Calculated properties

crystal & symmetry & method & volume [Å³ per atom] & measured \\
\hline
InVO4 & No. 63 & PET-MAD-S 1.6 (machine-learned potential) & 14 & volume 13.53 Å³/atom (diffraction) \\
Ti2CN & No. 59 & PET-OMAD-S (machine-learned potential) & 10 & - \\
Co2IrAl3 & P-3m1 & PBEsol & 12 & - \\
anti-CdI2-type Ag2F & - & PBEsol & 14 & volume 14.56 Å³/atom (diffraction) \\
Ni2GeSi & No. 31 & PBEsol & 12 & - \\
Ga4AlN5 & I-4 & PBEsol & 11 & - \\
Bi2Sb2STe3Se2 & No. 6 & PET-OMAD-S+D3(BJ) (machine-learned potential) & 28 & - \\
FeCoSi4 & No. 166 & r²SCAN & 13 & - \\
Ca4OF6 & No. 137 & PBEsol & 14 & - \\
YScAl4N6 & No. 8 & PET-OMAD-S (machine-learned potential) & 12 & - \\
Ba3SrCa2Mo2O12 & P-4m2 & PBE & 15 & - \\
LaRhGe3 & No. 107 & PBE & 20 & - \\
In2PSb & R3m & PBE & 31 & - \\
HfZrVN3 & No. 156 & PET-OMat-S (machine-learned potential) & 11 & - \\
WSeTe & P63mc & rev-vdW-DF2 & 23 & - \\
Li2Zn2AsP & No. 115 & PBE & 17 & - \\
CO2 & No. 152 & MACE-MPA-0 (machine-learned potential) & 7 & CO2 (Pa-3): volume 14.82 Å³/atom (150 K, diffraction) \\
FeTaSe4 & No. 8 & PBE+D3(BJ) & 20 & - \\
Mg2Cd2Zn2SO5 & Cm & PBE+D3(BJ) & 15 & - \\
Zn6Se2STe3 & No. 157 & AM05 & 25 & - \\
Hf2TaNbTi4O16 & No. 44 & MACE-MPA-0 (machine-learned potential) & 12 & - \\
CdO & F-43m & SevenNet-l3i5 (machine-learned potential) & 17 & CdO (Fm-3m): volume 12.94 Å³/atom (diffraction) \\
Al3GaP2As2 & No. 6 & PBEsol & 22 & - \\
VSi3C4 & P3m1 & PBE & 11 & - \\